| Crystal | Space group | System | Method | Remark | Result | experiment |
|---|---|---|---|---|---|---|
| Mg2SnSiN4 | C2, monoclinic | +3.6% (001) biaxial strain | r2SCAN | - | electron band mass 0.26 mₑ | - |
| BAl5N5P | P3m1, trigonal | uniaxially strained by +2.4% along [0001] | LDA | - | lattice parameter along the a axis 3.095 angstrom; c-axis lattice parameter 15.54 angstrom; ρ 3.178 g/cc; mean nearest-neighbour (NN) spacing 1.846 angstrom; shortest bond length from B to its first coordination sphere 1.592 angstrom; longest B bond length in the first coordination shell 1.592 angstrom | - |
| 2H-CrSe2 | - | biaxially strained by +2% in the (0001) plane, cell otherwise fixed | PBE0 | - | theoretical Eg (direct) 1.770 eV | CrSe2 (1H (trigonal prismatic) monolayer, P63/mmc): band gap = 0.75 eV (monolayer, film, nanostructure, scanning tunneling spectroscopy) |
| rhombohedral LaFeO3 | - | - | WC | doubtful | spin polarisation in the vicinity of the Fermi level -46.86 % | - |
| Sn4N4Cl3Br | - | sheet, on the lattice of Ti4N4Cl3Br | PBEsol | - | mean nearest-neighbour (NN) spacing 2.207 angstrom; thickness between the outermost atoms 6.058 angstrom; average distance from the Sn site to its 4 nearest neighbors 2.113 angstrom | - |
| Fe2P-type BaCl2 | - | - | PBEsol | - | incompressibility 38 GPa | BaCl2 (Pnma): bulk modulus = 47.2 GPa |
| Si3Ge2Sn | P3m1 | -2.4% biaxial strain in the (10-10) plane | GFN1-xTB (tight binding) | - | strain-induced change in total energy 11.56 meV/atom; mean in-plane stress (negative in compression) -3.214 GPa | - |
| spinel CdCr2Se4 | Fd-3m, cubic | uniaxially strained by +1% along [111] | PBE | - | lattice parameter along the a axis 10.88 angstrom; ρ 5.487 g/cc; mean nearest-neighbour (NN) spacing 2.573 angstrom; shortest bond length from Se to its first coordination sphere 2.557 angstrom; longest Se bond length in the first coordination shell 2.658 angstrom; average Poisson strain -0.284 % | unstrained CdCr2Se4 (spinel, Fd-3m): a = 10.755 Å, density = 5.675 g/cm³ (298 K) |
| TiWC | P3m1, trigonal | +2% (10-10) biaxial strain | PBEsol | doubtful | DOS near EF (about ±0.2 eV) 0.319 states/eV per atom | - |
| ordered TiGe0.5Si1.5 | C2, monoclinic | - | PET-OMat-S (machine-learned potential) | - | V/N 14.6 Å^3/atom | - |
| SnSi3C2Ge2 | Cm, monoclinic | biaxially strained by +1% in the (010) plane, cell otherwise fixed | GFN1-xTB (tight binding) | - | DOS near EF (about ±0.2 eV) 0.260 states/eV per atom; strain-induced change in total energy 2.584 meV/atom; mean in-plane stress (negative in compression) 2.197 GPa | - |
| Fe3NiB2 | Fmm2, orthorhombic | +2% (001) biaxial strain | PET-OMat-S (machine-learned potential) | - | V/N 9.2 Å^3/atom | - |
| PdTa2S2Se4 | C2/m, monoclinic | biaxially strained by +2% in the (010) plane, cell otherwise fixed | PBE+D3(BJ) | - | mean nearest-neighbour (NN) spacing 2.479 angstrom; shortest bond length from Ta to its first coordination sphere 2.482 angstrom; longest Ta bond length in the first coordination shell 2.764 angstrom | - |
| Ba2AlTaO6 | Fm-3m, cubic | - | r2SCAN | without LO-TO splitting | highest phonon wavenumber at q = 0 (without LO–TO splitting) 782 cm^-1 | - |
| Hf4GaAlC2 | P-6m2, hexagonal | - | SevenNet-0 (machine-learned potential) | without LO-TO splitting | highest phonon wavenumber at q = 0 (without LO–TO splitting) 533 cm^-1 | - |
| Si2CGe | P3m1, trigonal | +3% (0001) biaxial strain | GFN1-xTB (tight binding) | - | V/N 17.3 Å^3/atom | - |
| NbCo2Ru | P4/mmm, tetragonal | - | r2SCAN | - | formation enthalpy -0.05 eV atom⁻¹ | - |
| sinoite (Si2N2O) | - | uniaxially strained by -2.4% along [100] | LDA | - | longest Si bond length in the first coordination shell 1.722 angstrom; average Poisson strain 0.476 % | - |
| TiNb2CN2 | P-6m2 | - | PBEsol | - | DOS near EF (about ±0.2 eV) 0.676 states/eV per atom; Drude plasma energy ħω_p averaged over directions 4.222 eV; Drude ħω_p (ab-plane component) 4.436 eV; bare c-axis plasma frequency ωp,c 3.757 eV; bulk resistivity × MFP, directional mean 9.219 10⁻¹⁶ Ω m²; basal-plane ρλ 8.179 10⁻¹⁶ Ω m² | - |
| CdSe | P63/mmc, hexagonal | - | r²SCAN+D4 | - | energy difference ΔE vs. the rock salt (B1) structure 33.70 meV/atom | - |
| fcc Al | - | - | PBEsol | doubtful | avg. Fermi velocity vF 14.46 10⁵ m/s | - |
| In2GaAl2P5 | R3m | - | PBEsol | - | lattice parameter along the a axis 3.976 angstrom; c-axis lattice parameter 48.82 angstrom; ρ 3.787 g/cc; mean nearest-neighbour (NN) spacing 2.394 angstrom; shortest bond length from P to its first coordination sphere 2.348 angstrom; longest P bond length in the first coordination shell 2.544 angstrom | - |
| defect chalcopyrite CdGa2Se4 | - | -1% (001) biaxial strain | PBE | - | V/N 26.8 Å^3/atom | unstrained CdGa2Se4 (I-4): volume = 25.28 Å³/atom (diffraction) |
| TaW2Mo2C5 | P3m1 | P3m1 order with 20% unlike pairs | r2SCAN | - | V/N 10.6 Å^3/atom | - |
| KCuWN2 | P-4m2, tetragonal | - | PBE | - | lattice parameter along the a axis 3.695 angstrom; c-axis lattice parameter 6.256 angstrom; ρ 6.114 g/cc; mean nearest-neighbour (NN) spacing 2.220 angstrom | - |
| NbMoS3Se | P3m1, trigonal | at p = 1.5 GPa | PBE+D3(BJ) | - | theoretical Eg 0.00 eV | - |
| Co3PtSi4 | R3, rhombohedral | - | PET-OMat-S (machine-learned potential) | - | V/N 11.8 Å^3/atom | - |
| Fe2Co3Ni3 | P-4m2, tetragonal | - | PBE | - | DOS near EF (about ±0.2 eV) 0.779 states/eV per atom; spin polarisation in the vicinity of the Fermi level -60.89 %; largest local magnetic moment (spin contribution) 2.789 Bohr magnetons | - |
| ordered Hf0.5Zr0.5 | P-6m2, hexagonal | -4.5% (0001) biaxial strain | PET-OMAD-S (machine-learned potential) | without LO-TO splitting | highest phonon wavenumber at q = 0 (without LO–TO splitting) 136 cm^-1 | - |
| PdAu | R-3m, rhombohedral | biaxially strained by +2.4% in the (0001) plane, cell otherwise fixed | PBEsol | - | DOS near EF (about ±0.2 eV) 0.677 states/eV per atom; avg. Fermi velocity vF 4.862 10⁵ m/s; strain-induced change in total energy 21.38 meV/atom; mean in-plane stress (negative in compression) 8.489 GPa | - |
| BaZnNF | P4/nmm, tetragonal | - | PBEsol+D3 | - | directionally averaged hole effective mass (harmonic mean) 0.818 mₑ | - |
| wurtzite GaN | P63mc | +0.75% biaxial strain in the (0001) plane | PBEsol | - | frequency of the lowest Γ-point optical mode (negative values denote imaginary frequencies) 139.3 cm^-1; orientationally averaged electronic relative permittivity εr,∞ 5.899; mean long-wavelength refractive index 2.429 | unstrained GaN (wurtzite, P63mc): electronic permittivity = 5.4, refractive index = 2.6 (at 360 nm, near band-gap wavelength) |